DFT results

Al1 Gd2 Rh3 in #166 (at 2.5 GPa) was studied in HSE06, where its magnetic moment per atom equals 2.37 μ_B/atom.
Within r2SCAN, palmierite-type strontium orthovanadate (+1.5% biaxial strain in the (0001) plane) is found to have a mean atomic volume of 14.4 Å^3/atom. In the lab, unstrained Sr3V2O8 (R-3m) shows a volume of 14.10 Å³/atom (diffraction).
Within SCAN, Ga2 Ge1 Ir4 Sn1 Sr4 in #107 is found to have a density of states within about 0.4 eV of the Fermi energy of 0.451 states/eV per atom.
Within sX-LDA, Al2InAs3 in Cmc21 (+0.75% uniaxial strain along [001]) is found to have a calculated minimum vertical band gap of 1.554 eV.
hcp manganese in #194 (at 10 GPa, started as hcp) was studied in PBEsol+SOC, where its density of states within about 0.2 eV of the Fermi energy equals 1.268 states/eV per atom and its enthalpy relative to the P63/mmc phase equals -15.34 meV per atom.
Within PBEsol, Ti2VIr2CoAl2 in P-4m2 (P-4m2 order with 100% unlike pairs) is found to have a mean atomic volume of 13.7 Å^3/atom.
Au2AgPd7Sn2 in Cm was studied in HSE03+SOC, where its density of states within about 0.4 eV of the Fermi energy equals 0.327 states/eV per atom.
HfCuSn in P63/mmc was studied in PBEsol, where its ΔE relative to P63mc equals 9.40 meV per atom.
Within PBEsol, Ag1 Co2 Hf2 in #127 is found to have a bulk modulus of 162 GPa.
Within HSE06, Mn1 Sn1 Te4 Tl2 in #121 (+2% biaxial strain in the (001) plane, other dimensions held) is found to have a max. atomic spin moment ms of 4.488 μ_B.
Hg1 Mg4 S4 Te1 in #8 was studied in PBEsol, where its calculated minimum vertical band gap equals 1.111 eV.
magnesium molybdate in #88 was studied in r2SCAN (remark: doubtful), where its reciprocal of the direction-averaged inverse hole effective mass equals 1.788 m₀.
Within rVV10, CH7P7S4 in Pc is found to have a calculated minimum vertical band gap of 1.214 eV.
Co1 Pd2 in #12 (spins ferromagnetic) was studied in AM05 (remark: doubtful: it includes the strain energy of another functional's geometry), where its E_form equals 0.05 eV per atom.
Within PBEsol, Fe1 N1 O4 in #5 (remark: doubtful) is found to have a reciprocal of the direction-averaged inverse hole effective mass of 4.191 m₀.
Cd2 Hg1 Se4 Zn1 in #46 was studied in PET-OMat-S (machine-learned potential), where its bulk modulus equals 46 GPa.
Within PET-OMAD-S (machine-learned potential), Be1 Pb3 S4 in #166 is found to have a mean atomic volume of 21.7 Å^3/atom.
Pb3CdSe4 in I4/mmm was studied in HSE06, where its calculated band gap Eg equals 0.48 eV.
Mo5 Ti3 in #44 was studied in PET-OMAD-S (machine-learned potential), where its mean atomic volume equals 15.3 Å^3/atom.
B1 N1 Ti2 in #63 (+1.5% uniaxial strain along [010]) was studied in PET-OMat-S (machine-learned potential), where its strain energy per atom equals 2.319 meV per atom and its applied uniaxial stress (σ > 0 for tension) equals 4.769 GPa.
Within PBEsol, F1 O2 Pd1 in #20 is found to have a wavenumber of the lowest-lying optical phonon at the Brillouin zone centre (negative if imaginary) of 117.5 1/cm.
Within optB88-vdW, Hg1 I1 In1 Te1 in #156 is found to have a mean atomic volume of 37.3 Å^3/atom.
Cu1 Fe1 Pb1 in #129 was studied in PBEsol+DMFT, where its long-time d-shell moment in the paramagnet (maximum over sites) equals 2.137 μ_B and its max. d-shell μ_inst equals 2.499 μ_B.
Ca2 H4 Pd1 in #139 was studied in PBEsol, where its E_form equals -0.60 eV per atom.
Cr6 Ga1 P1 in #200 was studied in vdW-DF-cx, where its mean atomic volume equals 11.4 Å^3/atom.
C1 Hf1 In1 Nb1 in #164 was studied in PBEsol, where its elastic stiffness constant C33 equals 272.9 GPa, its elastic stiffness constant C44 equals 102.7 GPa, its Poisson's ratio (Voigt–Reuss–Hill average) equals 0.224, its longitudinal sound speed in the polycrystalline material equals 5.412 km/s, its isotropic aggregate VS equals 3.228 km/s and its Debye temperature from elastic constants equals 419.5 K.
Within MACE-MPA-0 (machine-learned potential), CuIn2PtO6 in R3 (remark: without LO-TO splitting) is found to have an ω_max(Γ) of 542 1/cm.
Within HSE06, titanium monosilicide in #123 (on the lattice of TiAl) is found to have a calculated band gap Eg of 0.00 eV. Experiment gives unstrained TiSi (Pnma) a band gap of 0 eV (metallic, no gap).
Within MACE-MPA-0 (machine-learned potential), Mo1 S2 Te2 W1 in #160 (remark: doubtful: it includes the strain energy of another functional's geometry) is found to have an E_form of -0.43 eV per atom.
σ-Ta2Al in P42/mnm (+2.4% biaxial strain in the (001) plane) was studied in EAM (force field), where its mean atomic volume equals 18.7 Å^3/atom.
Ag5 Cu1 in #123 was studied in TM, where its mean atomic volume equals 15.9 Å^3/atom.
HgO in P63mc was studied in HSE06+D3(BJ) (remark: doubtful: it includes the strain energy of another functional's geometry), where its ΔE relative to Pnma equals 138.1 meV per atom.